Al4 Co1 Sc3 (space group #229) | DFT-PBEsol | formation energy from the elements -0.26 eV per atom
InAlN2 (space group P3m1), +0.75% uniaxial strain along [0001] | DFT-r2SCAN | strain-induced change in total energy 0.633 meV/atom | uniaxial stress (+ tensile, − compressive) 2.119 GPa
GeO2 (space group C2/c) | MACE-MPA-0 (machine-learned potential) | average volume per atom 13.7 A^3/atom [experimental value: GeO2 (P42/mnm): volume 9.26 Å³/atom (diffraction)]
AgCuCdSiSe4 (space group I-4), +3.6% uniaxial strain along [110], other dimensions held | DFT-PBEsol | strain-induced change in total energy 8.928 meV/atom | uniaxial stress (+ tensile, − compressive) 3.324 GPa
LiCo2Ge (space group Fm-3m) | DFT-PBEsol | mass density 7.767 g cm⁻³ | ⟨dNN⟩ 2.393 Å | unit cell dimension a 5.527 Å | average distance from the Co site to its 8 nearest neighbors 2.393 Å [experimental value: a = 5.673 Å (diffraction)]
Al2 Ba1 Cd3 Si2 Sr1 Zn1 (space group #1) | DFT-r2SCAN | Ba–neighbour distance averaged over the 16 closest atoms 3.530 Å
SiGe3S4Se4 (space group P1) | rVV10 | electron band mass 0.90 mₑ
Ca1 H4 K1 Rb1 (space group #107) | r2SCAN+D3(BJ) (remark: without LO-TO splitting) | highest-frequency Γ mode without LO–TO splitting 1249 cm^-1
Rh1 Sn2 (space group #225), +2% (001) biaxial strain | PET-MAD-S 1.6 (machine-learned potential) | strain-induced change in total energy 7.373 meV/atom | average of the two in-plane principal stresses (tension taken as positive) 2.778 GPa
C54 TiGe2 (space group Fddd), +1% biaxial strain in the (001) plane | LDA (VWN) | average DOS within approximately ±0.2 eV of the Fermi level 0.373 states/eV per atom
Cd3 In3 P3 S1 Se2 (space group #8), at 1 gigapascals | DFT-r2SCAN (remark: without LO-TO splitting) | highest-frequency Γ mode without LO–TO splitting 349 cm^-1
In2 N4 Sc1 Y1 (space group #99), -1% (001) biaxial strain | DFT-HSE06 | unit cell dimension a 3.293 Å | lattice parameter c 9.311 Å | mass density 6.902 g cm⁻³ | ⟨dNN⟩ 2.273 Å | shortest bond length from Y to its first coordination sphere 2.331 Å | d_max from Y to its first coordination shell 2.406 Å
Ba3Cd3SbAs2H3 (space group R3) | DFT-PBEsol (remark: without LO-TO splitting) | highest-frequency Γ mode without LO–TO splitting 1050 cm^-1
Ag5 Sr1 (space group #191), +1.5% (11-20) biaxial strain | DFT-HSE06 | average DOS within approximately ±0.2 eV of the Fermi level 0.324 states/eV per atom | strain-induced change in total energy 2.358 meV/atom | average of the two in-plane principal stresses (tension taken as positive) 1.101 GPa
Hf2 Pt1 Ta3 (space group #166) | DFT-r2SCAN | average volume per atom 19.1 A^3/atom
Hf7 N4 Ti1 (space group #44) | PET-MAD-S 1.6 (machine-learned potential) | largest normal-mode wavenumber at the simulation cell's Brillouin-zone center 585.1 cm^-1